Calculated properties

| Formula | Symmetry | Functional | Average volume per atom [Å³ per atom] | experiment |
|---|---|---|---|---|
| MgH2Se2O8 | P21/c | r2SCAN+rVV10 | 12 | volume = 12.22 Å³/atom (diffraction) |
| SrCa5Pb2Br16 | Cm | HSEsol | 36 | - |
| Y₄CoSe₃ (yttrium cobalt selenide) | Pm-3m, cubic | r²SCAN | 24 | - |
| TiPt3Cu2 | Cmmm | r²SCAN | 14 | - |
| Ru-Ir compound Ru₂Ir | Cmcm, orthorhombic | r²SCAN | 14 | - |
| Ni₇SnP₂ (nickel tin phosphide) | I4/mmm, tetragonal | r²SCAN | 12 | - |
| h-YInO₃ | - | r²SCAN | 14 | volume = 13.86 Å³/atom (diffraction) |
| RbZn₄(BO₃)₃ | P2/c, monoclinic | r²SCAN | 13 | volume = 12.80 Å³/atom (diffraction) |
| Sm-Cu-Cd compound SmCuCd | P-62m, hexagonal | r²SCAN | 21 | - |
| Cd4TeS3 | I-42m | r2SCAN+rVV10 | 27 | - |
| Ag₁₂Al₁₂TeSe₁₂S₁₁ | P1, triclinic | r2SCANh | 23 | - |
| Ti4NbTe8 | C2/m | r²SCAN | 27 | - |
| Sc₃TlB (scandium thallium boride) | Pm-3m, cubic | PBEsol | 20 | volume = 18.47 Å³/atom (diffraction) |
| Ag-Zn compound Ag₂Zn₇ | Cmcm, orthorhombic | r²SCAN | 15 | - |
| CuMo₂O₇ (copper molybdenum oxide) | P2/c, monoclinic | r²SCAN | 15 | - |
| Li₄Ni₃Sn₃Sb₂O₁₆ | Cm, monoclinic | r2SCAN+U | 11 | - |